DFT results

PBEsol run on orthorhombic Si3 Ti2 Zr3 (space group Cmcm) finished: volume = 17 Å³ per atom
MACE-MPA-0+D3(BJ) (machine-learned potential) run on monoclinic Ca2 Cr1 O6 Sb1 (space group C2/m) (remark: without LO-TO splitting) finished: highest zone-center phonon = 764 cm⁻¹
r2SCAN+rVV10 run on TaSSe, sheet finished: density of states within about 0.2 eV of the Fermi level = 0.786 states/eV per atom
MS-PBEl run on hexagonal manganese disulphide (MnS₂) (space group P6₃mc), moments aligned ↑↑↓↓ finished: theoretical band gap = 0.2 eV; vs expt.: MnS2 (Pa-3): band gap 2.0 eV (approximate value quoted from Zhou et al.)
PBEsol run on Ag2AlGaSe4 (space group I-4), +0.8% biaxial strain in the (001) plane finished: electron effective mass = 0.08 electron masses
HSE06 run on rhombohedral Cd1 O4 U1 (space group R3̄m), (0001) biaxial strain, ε∥ = +4.5%, ε⊥ = 0 finished: electron effective mass = 3.55 electron masses
HSE06 run on La2BiTe (space group Pmmn) finished: theoretical band gap = 0.0 eV
rVV10 run on triclinic C₂₄H₁₆F₄I₂N₂ (space group P1̄), [010] axis strained uniaxially by -1.2% finished: longest distance from C to its first shell of neighbours = 1.509 Å
SevenNet-0+D3(BJ) (machine-learned potential) run on HfSn2SiO8 (space group Immm) finished: formation energy = -2.4 eV per atom
r²SCAN run on orthorhombic Hf1 Si4 Ti2 W1 (space group Pmm2) finished: bulk modulus = 155 GPa
N12 run on tetragonal Fe3 Mn3 Ni1 Pt1 (space group P4mm) (remark: doubtful) finished: theoretical band gap = 0.0 eV
PET-MAD-S 1.6+D3(BJ) (machine-learned potential) run on orthorhombic barium metaniobate (BaNb₂O₆) (space group Pmma), (010) biaxial strain, ε = -0.8% finished: energy relative to the unstrained cell = 1.799 meV/atom, mean in-plane stress, positive in tension = -2.632 GPa
r²SCAN run on 2H-caesium nickel fluoride, nonmagnetic calculation finished: volume = 17 Å³ per atom; vs expt.: CsNiF3 (P63/mmc): volume 17.60 Å³/atom (diffraction)
MS-B86bl run on ScNb4Fe5 (space group P4/mmm) finished: volume = 14 Å³ per atom
SevenNet-l3i5 (machine-learned potential) run on monoclinic B2 Ba1 Na2 O6 Sr1 (space group C2/m), C2/m ordering, 40% unlike pairs finished: formation energy = -2.5 eV per atom
r²SCAN run on tetragonal magnesium telluride (MgTe) (space group P4₂/mnm), [100] axis strained uniaxially by -0.5% finished: median energy of the optical transitions = 5.651 eV, energy relative to the unstrained cell = -0.037 meV/atom, uniaxial stress, positive in tension = -0.009 GPa
r2SCAN+rVV10 run on Nb2WCo5 (space group Imm2), on the lattice of Nb2WMo5 finished: magnetic moment = 1.2 μB per atom
PET-OMat-S (machine-learned potential) run on orthorhombic H1 Ni1 Te2 (space group Pmn2₁) (remark: doubtful: it includes the strain energy of another functional's geometry) finished: formation energy = 0.0 eV per atom
r²SCAN run on CMn2 (space group C2/m), spins 90° spiral finished: density of states within about 0.4 eV of the Fermi level = 0.657 states/eV per atom, largest spin moment on one atom = 2.435 μB
r²SCAN run on trigonal As2 Ba1 Zn2 (space group P3̄m1), (0001) biaxial strain, ε = +1% finished: strain normal to the (0001) plane = -0.533 %
r²SCAN run on rhombohedral Hg3 K1 Rb2 Sb2 (space group R3̄m) finished: density = 6.218 g/cm³, mean distance to the nearest neighbour = 3.341 Å, lattice constant a = 6.314 Å, lattice constant c = 24.49 Å, mean distance from the Hg site to its 2 nearest neighbours = 3.124 Å
PBEsol run on tetragonal P1 Ta2 (space group I4/mcm) (remark: without LO-TO splitting) finished: highest zone-center phonon = 397 cm⁻¹
r²SCAN run on tetragonal Mn6 N2 Sn1 Zn1 (space group P4/mmm), [100] axis strained uniaxially by +2% finished: density of states within about 0.2 eV of the Fermi level = 0.515 states/eV per atom, spin polarisation near the Fermi level = -47.98 %, largest spin moment on one atom = 3.561 μB, energy relative to the unstrained cell = 2.726 meV/atom, uniaxial stress, positive in tension = 3.240 GPa
PET-OMat-S (machine-learned potential) run on monoclinic N6 Ta5 Zr3 (space group C2/m) finished: volume = 13 Å³ per atom
rVV10 run on ZrPtS4 (space group P-1) finished: volume = 22 Å³ per atom
LDA run on orthorhombic ordered Ga₀.₂₅In₀.₇₅N (space group Imm2) finished: density of states within about 0.2 eV of the Fermi level = 0.047 states/eV per atom
PBEsol run on orthorhombic Al1 Cu2 Ga4 In1 La2 (space group Pmm2) (remark: without LO-TO splitting) finished: highest zone-center phonon = 289 cm⁻¹
TASK run on tetragonal Ca1 N1 O2 Ta1 (space group P4mm) (remark: doubtful) finished: hole mass (harmonic mean over directions) = 0.723 m_e
rVV10 run on trigonal Al3 As2 N1 (space group P3̄m1) finished: density of states within about 0.2 eV of the Fermi level = 0.295 states/eV per atom
MS-B86bl run on tetragonal Al2 Au1 Co2 Fe1 Ti2 (space group P4̄m2) (remark: not the ground state; doubtful) finished: magnetic moment = 0.2 μB per atom
PBEsol run on hexagonal As2 Mn1 Sc6 (space group P6̄2m) finished: formation energy = -0.7 eV per atom
LAK run on TiB12 (space group Fm-3m) finished: formation energy = -0.1 eV per atom